DFT results

formula, symmetry, system, experiment, method, remark, total magnetic moment per atom [μB/atom]
tetragonal strontium titanium ruthenium oxide Sr2TiRuO6, P4/mmm, pressurized to 6 GPa, -, PBE, doubtful, 0.07
tetragonal barium lead ruthenium oxide BaPbRu2O6, I-42m, -, -, HSE06, -, 0.40
trigonal calcium copper nickel fluoride CaCuNiF6, P-31c, -, -, r2SCAN, -, 0.33
monoclinic Fe-Co-Ni compound Fe7Co4Ni3, Pm, -, -, PBEsol, -, 1.82
rhombohedral lithium cobalt iron germanide LiCo3Fe3Ge4, R3m, -, -, PBE, -, 0.54
orthorhombic lead manganese chloride PbMnCl6, Pmma, -, -, LDA, -, 0.47
hexagonal iron phosphate, P6422, -, -, LDA, not the ground state, 0.83
Fe5Co4Pt, P4/mmm, -, -, PBEsol, -, 2.12
NbV4GaSn2, I4/mcm, -, -, PBE, -, 0.00
cubic SRO, Pm-3m, -, "SrRuO3 (orthorhombic distorted perovskite (GdFeO3 type), Pnma): saturation moment per atom 0.28 μB (high-field magnetization)", PBE, -, 0.41
Mn3Ga, Pm-3n, -, "Mn3Ga (D022, I4/mmm): saturation moment per atom 0.26 μB", PBEsol, -, 0.22
LaCo3B4O12, C2, -, -, r2SCAN, -, 0.20
WReS3Se, P3m1, -, -, r2SCAN, -, 0.14
rhombohedral Li-Fe-Ga compound LiFe6Ga4, R-3m, (0001) plane strained biaxially by -3%, -, PW91, -, 1.01
monoclinic iron cobalt boride FeCoB2, P21/m, -, -, vdW-DF-C09, -, 0.00
orthorhombic vanadium disulfide, Imma, -, -, PBE, -, 0.33